Computed values

Hf3N8Zr5 [P3m1] was studied in MACE-MPA-0 (machine-learned potential), where its volume per atom equals 12.0 Å³/atom. HgMg5SSe3Te2 [Cm] was studied in DFT-PBEsol, where its theoretical minimum direct band gap equals 1.331 eV. NiHgO4 [Amm2] was studied in DFT (LDA), where its volume per atom equals 10.4 Å³/atom. CaNb2O6Pb [P4/mmm] was studied in optB86b-vdW, where its theoretical band-gap energy equals 0.00 eV. As2Ba2Eu2O [Cmce] was studied in PBE+U, where its volume per atom equals 30.9 Å³/atom. Within r2SCAN+rVV10, Ge3N8Zr3 [P-6] is found to have a hole effective mass (harmonic mean over directions) of 1.328 mₑ. Hf3O8Zr [Amm2] (-0.8% uniaxial strain along [010]) was studied in DFT-PBE (remark: doubtful), where its hole effective mass (harmonic mean over directions) equals 1.191 mₑ. zinc-blende SiGe [F-43m] was studied in DFT-r2SCAN, where its volume per atom equals 21.5 Å³/atom. AuKO6Se [P312] (at 12 GPa) was studied in HSE06@PBE, where its theoretical minimum direct band gap equals 3.209 eV. Mg2S4SeZn3 [R3m] was studied in optB86b-vdW, where its E_form equals -1.09 eV per atom. CHg2Na2Te [P-6m2] was studied in DFT (LDA), where its mass density equals 7.151 g/cm3, its mean nearest-neighbor separation equals 2.741 Å, its lattice parameter along the a axis equals 4.521 Å, its length of lattice vector c equals 7.696 Å and its average distance from the Te site to its 3 nearest neighbors equals 2.610 Å. iron phosphorus trisulfide [C2/m] was studied in rVV10, where its maximum atom-resolved spin moment equals 3.299 μ_B. As measured, FePS3 (C2/m) has an ordered moment of 4.52 μB (monoclinic layered, single crystal, for Fe, 2 K, single-crystal neutron diffraction). In2Ni3Pd [P-6m2] was studied in MACE-MPA-0 (machine-learned potential), where its volume per atom equals 16.7 Å³/atom. ZrSn2S2Se4 [P3m1] was studied in DFT (LDA) (remark: doubtful: it includes the strain energy of another functional's geometry), where its E_form equals -0.76 eV per atom. Ta2Nb3C5 [Immm] (+0.75% uniaxial strain along [100]) was studied in DFT-PBEsol, where its volume per atom equals 11.0 Å³/atom. Within DFT-PBE, Er3NiSi3 [C2/m] is found to have a lattice parameter along the a axis of 10.26 Å, a unit cell dimension b of 4.161 Å, a length of lattice vector c of 13.42 Å and a β (conventional cell) of 110.5 degrees.